At the r2SCAN meta-GGA level, tetragonal VIr₈ (I4/mmm, no. 139) shows an elastic shear modulus of 225 GPa, a Young's modulus (Y) of 560 GPa, a Poisson ratio (ν) of 0.24, a mass density of 20.9 g/cm^3, a bulk modulus −V(∂P/∂V) of 363 GPa and an AU of 0.26.
At the r2SCAN+rVV10 level, wurtzite ZnTe (P63mc) shows an elastic shear modulus of 24.7 GPa, a Young's modulus (Y) of 64.0 GPa, a Poisson ratio (ν) of 0.29, a mass density of 5.70 g/cm^3, a bulk modulus −V(∂P/∂V) of 52.0 GPa and an AU of 0.28. Experimentally, ZnTe (F-43m) has a shear modulus of 23 GPa (polycrystal, 298 K), a Young's modulus of 61 GPa (literature aggregate value), a Poisson's ratio of 0.3, a density of 5.51 g/cm³ (300 K) and a bulk modulus of 51 GPa.
At the r2SCAN meta-GGA level, tetragonal Sr₂Pd₃CuAs₄ (P4̄m2, no. 115) shows an elastic shear modulus of 31.2 GPa, a Young's modulus (Y) of 84.0 GPa, a Poisson ratio (ν) of 0.35, a mass density of 7.22 g/cm^3, a bulk modulus −V(∂P/∂V) of 91.6 GPa and an AU of 0.28.
At the r2SCAN+U+rVV10 level, monoclinic Rb₃VCl₆ (C2/c, no. 15) shows an elastic shear modulus of 10.2 GPa, a Young's modulus (Y) of 26.6 GPa, a Poisson ratio (ν) of 0.30, a mass density of 3.04 g/cm^3, a bulk modulus −V(∂P/∂V) of 21.4 GPa and an AU of 0.13.
According to r2SCAN meta-GGA, monoclinic Sc₃GaTe₂ (C2/m, no. 12) has an elastic shear modulus of 38.0 GPa, a Young's modulus (Y) of 95.1 GPa, a Poisson ratio (ν) of 0.25, a mass density of 5.24 g/cm^3, a bulk modulus −V(∂P/∂V) of 64.2 GPa and an AU of 0.71.
At the r2SCAN meta-GGA level, Ga2Ti7O6 (C2/m) shows an elastic shear modulus of 103 GPa, a Young's modulus (Y) of 259 GPa, a Poisson ratio (ν) of 0.26, a mass density of 5.34 g/cm^3, a bulk modulus −V(∂P/∂V) of 179 GPa and an AU of 0.22.
At the r2SCAN+rVV10 level, monoclinic Y₃NiTe (C2/m, no. 12) shows an elastic shear modulus of 31.4 GPa, a Young's modulus (Y) of 80.2 GPa, a Poisson ratio (ν) of 0.28, a mass density of 5.86 g/cm^3, a bulk modulus −V(∂P/∂V) of 59.6 GPa and an AU of 0.26.
At the r2SCAN meta-GGA level, monoclinic ScZrMnSi₂ (C2/m, no. 12) shows an elastic shear modulus of 89.0 GPa, a Young's modulus (Y) of 214 GPa, a Poisson ratio (ν) of 0.20, a mass density of 4.87 g/cm^3, a bulk modulus −V(∂P/∂V) of 119 GPa and an AU of 0.10.
At the r2SCAN meta-GGA level, tetragonal MgPd₂Sn (P4/mmm, no. 123) shows an elastic shear modulus of 39.5 GPa, a Young's modulus (Y) of 107 GPa, a Poisson ratio (ν) of 0.36, a mass density of 8.80 g/cm^3, a bulk modulus −V(∂P/∂V) of 124 GPa and an AU of 1.4.
According to r2SCAN meta-GGA, hexagonal Sr₂CuAgP₂ (P6̄m2, no. 187) has an elastic shear modulus of 43.6 GPa, a Young's modulus (Y) of 107 GPa, a Poisson ratio (ν) of 0.23, a mass density of 5.11 g/cm^3, a bulk modulus −V(∂P/∂V) of 64.0 GPa and an AU of 0.21.
According to r2SCAN+U, triclinic Ag₇CoF₁₂ (P1̄, no. 2) has an elastic shear modulus of 12.4 GPa, a Young's modulus (Y) of 34.5 GPa, a Poisson ratio (ν) of 0.39, a mass density of 6.22 g/cm^3, a bulk modulus −V(∂P/∂V) of 45.5 GPa and an AU of 2.8.
According to r2SCAN meta-GGA, tetragonal Ti₂Pt₂InSb (I4̄2d, no. 122) has an elastic shear modulus of 58.6 GPa, a Young's modulus (Y) of 155 GPa, a Poisson ratio (ν) of 0.32, a mass density of 10.1 g/cm^3, a bulk modulus −V(∂P/∂V) of 147 GPa and an AU of 0.13.